Computed values

Crystal; Space group; Case; Theory; Result; experiment
vacancy-ordered double perovskite Cs2SnBr6; Fm-3m; on the r2SCAN+rVV10 structure; HSE06 with spin-orbit coupling; calculated band gap 2.25 eV; -
CuCd(SeO3)2; P21/c; -; MS2; E_f -0.90 eV atom⁻¹; -
orthorhombic K3SbS4; -; -; r²SCAN-L; mean atomic volume 28.9 Å^3/atom; volume = 29.12 Å³/atom (diffraction)
gamma′-Fe4N; Pm-3m; -; PBE; net magnetic moment μ 1.99 μB/atom; saturation moment per atom = 1.78 μB (0 K, absolute saturation)
GdAlO3 perovskite; Pnma; -; vdW-DF-cx; "elastic stiffness c33 372 GPa; elastic stiffness c44 137 GPa; elastic stiffness c66 151 GPa"; -
antifluorite Li2S; Fm-3m; -; PBE+D3; E_f -1.45 eV atom⁻¹; formation enthalpy = -446.9 kJ/mol (cubic, 298 K)
Ni31Si12; P321; -; AM05; net magnetic moment μ 0.00 μB/atom; -
Tl; P63/mmc; -; r²SCAN; "rigidity modulus μ of the isotropic aggregate 5.73 GPa; E_iso 16.2 GPa; isotropic Poisson's ratio 0.417; elastic stiffness c11 37.1 GPa; elastic stiffness c12 30.6 GPa; elastic stiffness c13 26.8 GPa"; shear modulus = 2.66 GPa, Young's modulus = 8 GPa (298 K), Poisson's ratio = 0.45 (polycrystal, 295 K), C11 = 40.8 GPa (single crystal, 300 K), C12 = 36.6 GPa (α-Tl, hcp), C13 = 29 GPa (single crystal, 300 K)
Ba6BiB3S12; P21/c; -; LDA; calculated direct band gap 2.29 eV; -
filled skutterudite EuOs4Sb12; -; -; HSE06+D3; mean atomic volume 22.8 Å^3/atom; -
Cr2N; P-31m; -; RPBE; "a-axis length 4.824 Å; cell parameter along the c axis 4.526 Å"; a = 4.81 Å (hexagonal)
siderite (FeCO3); R-3c; -; B3LYP; E_f -1.58 eV atom⁻¹; formation enthalpy = -740.6 kJ/mol (298 K)